Calculated properties

Na₃ClI₂ [P3̄m1] was studied in SevenNet-0 (machine-learned potential), where its E_f equals -1.53 eV atom⁻¹. Within r2SCAN meta-GGA, ordered Hf₀.₅Zr₀.₅SnO₄ [P2] (remark: doubtful) is found to have a hole eff. mass (directional harmonic avg.) of 2.413 m₀. Sn2SbVO6 [Pmm2] (on the lattice of Pb2SbVO6) was studied in revPBE, where its magnetic moment per atom equals 0.12 μB/atom. CuAu-I Ga₀.₅Al₀.₅As (+3% uniaxial strain along [100], other dimensions held) was studied in GFN1-xTB (tight binding), where its elastic strain energy equals 6.238 meV atom⁻¹ and its uniaxial stress σ (positive in tension) equals 2.792 GPa. HfSnS₄ [P2/m] (+3% biaxial strain in the (100) plane) was studied in PBE+D3(BJ), where its volume equals 23.0 Å³ per atom. Within r2SCAN+rVV10, half-Heusler titanium cobalt antimonide (at 6 GPa) is found to have a hole eff. mass (directional harmonic avg.) of 0.712 m₀. As measured, TiCoSb (half-Heusler C1b, F-43m) at ambient pressure has a hole mass of 1.9 m_e (single crystal, heavy holes, ARPES). AlTlS₂ [P6₃/mmc] was studied in r2SCAN meta-GGA, where its calculated band gap equals 0.35 eV. Within DFT (PBE), hexagonal La2O3 [P-3m1] (+2% uniaxial strain along [0001], other dimensions held) (remark: without LO-TO splitting) is found to have a highest phonon wavenumber at q = 0 (without LO–TO splitting) of 418 cm^-1. When unstrained La2O3 (P-3m1) is measured, the highest zone-centre phonon is 408 cm⁻¹ (single crystal, Raman spectroscopy). ZrNbC2 [P4/mmm] was studied in r2SCAN meta-GGA (remark: doubtful: it includes the strain energy of another functional's geometry), where its E_f equals -0.88 eV atom⁻¹. Within DFT (PBEsol), Nb₅MoN₆ [P6̄m2] (+1.6% biaxial strain in the (0001) plane, other dimensions held) is found to have a density of states N(E) averaged over approximately EF ± 0.4 eV of 0.198 states/eV per atom, an elastic strain energy of 13.02 meV atom⁻¹ and an average in-plane normal stress (+ tensile, − compressive) of 12.30 GPa. Zn2SeTe [P3m1] was studied in PBEsol+U, where its volume equals 24.4 Å³ per atom. Within DFT (PBE), Co₄NiSi₁₀ [C2/m] (+1.6% uniaxial strain along [001], other dimensions held) is found to have a density of states N(E) averaged over approximately EF ± 0.4 eV of 0.298 states/eV per atom, an elastic strain energy of 2.544 meV atom⁻¹ and a uniaxial stress σ (positive in tension) of 3.838 GPa. HfTiN [Pmn2₁] (+3.6% uniaxial strain along [010], other dimensions held) was studied in MACE-MPA-0 (machine-learned potential), where its elastic strain energy equals 17.03 meV atom⁻¹ and its uniaxial stress σ (positive in tension) equals 10.46 GPa. Within DFT (PBEsol), AgTaO₃ (silver tantalate) [R3̄c] (+4.5% uniaxial strain along [1-100]) is found to have an a of 5.659 angstrom, a unit-cell parameter c of 13.35 angstrom, a calculated density of 9.295 g/cm3, an average nearest-neighbor distance of 2.065 angstrom, a minimum first-shell coordination distance d_min of Ag of 2.344 angstrom and a distance from silver to the furthest atom in its first coordination sphere of 2.362 angstrom. As measured, unstrained AgTaO3 (perovskite type) has a density of 9.244 g/cm³ (X-ray cell volume). Within DFT (PBEsol), ordered Sc₀.₅Al₀.₅N [C2/m] is found to have an effective mass of electrons of 0.34 m₀. Within rev-vdW-DF2, ordered W₀.₅Mo₀.₅STe [P3m1] (at 2 GPa) is found to have an a of 3.325 angstrom, a unit-cell parameter c of 12.93 angstrom, a calculated density of 8.035 g/cm3, an average nearest-neighbor distance of 2.523 angstrom, a minimum first-shell coordination distance d_min of W of 2.431 angstrom and a distance from tungsten to the furthest atom in its first coordination sphere of 2.716 angstrom. Within DFT-LDA, ZnIn₂Te₄ (zinc indium telluride) [I4̄] (at 6 GPa) is found to have a lowest zone-centre optic mode frequency (negative when imaginary) of 42.20 cm^-1. Ru₂RhNi [P3m1] was studied in PET-OMat-S (machine-learned potential), where its stiffness matrix element C44 equals 92.54 GPa, its ν_VRH equals 0.297, its aggregate compressional wave velocity VP equals 5.974 km s⁻¹, its transverse wave speed cT in a polycrystalline solid equals 3.210 km s⁻¹ and its Debye temperature from elastic constants equals 451.1 K. Within MACE-MPA-0 (machine-learned potential), LaAlO₃ (lanthanum aluminate) [R3m] is found to have an E_f of -3.18 eV atom⁻¹. Experimentally, LaAlO3 (perovskite, R-3c) has a formation enthalpy of -1801.6 kJ/mol (298 K). B8N7P [Pm] was studied in DFT (PBEsol), where its volume equals 6.5 Å³ per atom. ordered Sn₀.₁₂₅Si₀.₈₇₅C [R3m] (+1% biaxial strain in the (0001) plane) was studied in DFT (PBE), where its volume equals 11.4 Å³ per atom. ScInAlN3 [Cm] was studied in DFT (PBE), where its effective mass of electrons equals 0.48 m₀. B-tantalum pentoxide [C2/c] (at 6 GPa) was studied in r2SCAN meta-GGA, where its distance from tantalum to the furthest atom in its first coordination sphere equals 2.136 angstrom and its volumetric strain equals -4.233 %. Within PBE+D3(BJ), AlB5N5P [Cm] (remark: doubtful) is found to have a unit-cell parameter c of 10.39 angstrom. A sheet of SnAsSe (on the lattice of GeAsSe) was studied in DFT (PBEsol), where its ionization potential (IP) equals 5.04 eV. CuSn₂ZnO₄ [P4mm] was studied in DFT-LDA (remark: doubtful: it includes the strain energy of another functional's geometry), where its E_f equals -1.24 eV atom⁻¹. Within revPBE+D3(BJ), wurtzite indium antimonide (+0.5% biaxial strain in the (11-20) plane) (remark: without LO-TO splitting) is found to have a highest phonon wavenumber at q = 0 (without LO–TO splitting) of 181 cm^-1. As measured, unstrained InSb (F-43m) has a highest zone-centre phonon of 179.5 cm⁻¹ (300 K, THz-TDS and far-FTIR reflectivity). BaPbTi₂O₆ [P4/mmm] was studied in r2SCAN meta-GGA, where its E_f equals -3.01 eV atom⁻¹. GeSn₂S₃Se₃ [P3m1] was studied in HSE06 hybrid DFT, where its calculated band gap equals 0.71 eV. ordered Hf₀.₅Ti₀.₅O₂ [Pnc2] was studied in DFT (PBE), where its effective mass of electrons equals 1.97 m₀. ordered PbZr₀.₅Ti₀.₅O₃ [P4/mmm] was studied in DFT (PBEsol), where its E_f equals -2.41 eV atom⁻¹. PbSn [F222] was studied in PET-OMat-S (machine-learned potential), where its volume equals 30.8 Å³ per atom.